Calculated properties

Q: What does r²SCAN give for Zr2Ti2Hf3Si5 (C2, no. 5) (at a pressure of 4.5 GPa)?
A: The density of states within about 0.4 eV of the Fermi energy is 0.608 states/eV per atom.

Task: estimate the GGA-PBEsol result for indium bismuthide (P63/mmc, no. 194).
Answer: density of states within about 0.2 eV of the Fermi energy 0.586 states/eV per atom, mean Fermi speed 8.538 10⁵ m/s and ΔE (vs. P4/nmm phase) 83.59 meV per atom

Q: What does r²SCAN give for K2TaSbO6 (P4/mmm, no. 123) (ε_[110] = +1%, uniaxial)?
A: The mean lateral strain ε_lat is -0.235 %.

Task: estimate the PET-OMat-S (machine-learned potential) result for TaW4 (R-3m, no. 166).
Answer: atomic volume 17 Å³/atom

Task: estimate the rSCAN result for ordered Sn0.625Ge0.375 (Cm, no. 8) (+3% strain along [010], no Poisson relaxation).
Answer: density of states within about 0.2 eV of the Fermi energy 0.059 states/eV per atom

Q: What does GGA-PBEsol give for HfZrSi2O8 (I-4m2, no. 119) (at a pressure of 3 GPa) (remark: without LO-TO splitting)?
A: The highest Γ-point phonon frequency is 1018 cm-1.
When HfZrSi2O8 (alloy, I41/amd) at ambient pressure is measured, the highest zone-centre phonon is 1014 cm⁻¹ (Raman spectroscopy).

Task: estimate the MACE-MPA-0 (machine-learned potential) result for NbMoN2 (P-6m2, no. 187) (at a pressure of 7.5 GPa) (remark: without LO-TO splitting).
Answer: highest Γ-point phonon frequency 573 cm-1

Task: estimate the RPBE result for In2AsSb (P-4m2).
Answer: atomic volume 34 Å³/atom

Task: estimate the PBEsol+D3(BJ) result for ordered In0.5Ga0.5Se (R3m, no. 160).
Answer: ΔHf -0.5 eV atom⁻¹

Task: estimate the vdW-DF-cx result for NbSnPtS6 (Cm, no. 8) ((010) in-plane biaxial strain of -2.4%, no out-of-plane cell relaxation).
Answer: density of states within about 0.2 eV of the Fermi energy 0.417 states/eV per atom

Task: estimate the PET-OMAD-S (machine-learned potential) result for beta-tridymite silica (ε_[11-20] = -2.4%, uniaxial).
Answer: E(ε) − E(0) 4.447 meV per atom and axial stress under uniaxial loading (tensile positive) -3.463 GPa

Q: What does GGA-PBE give for an isolated sheet of germanium selenide (strained +3.2% along both in-plane axes)?
A: The IP is 4.8 eV.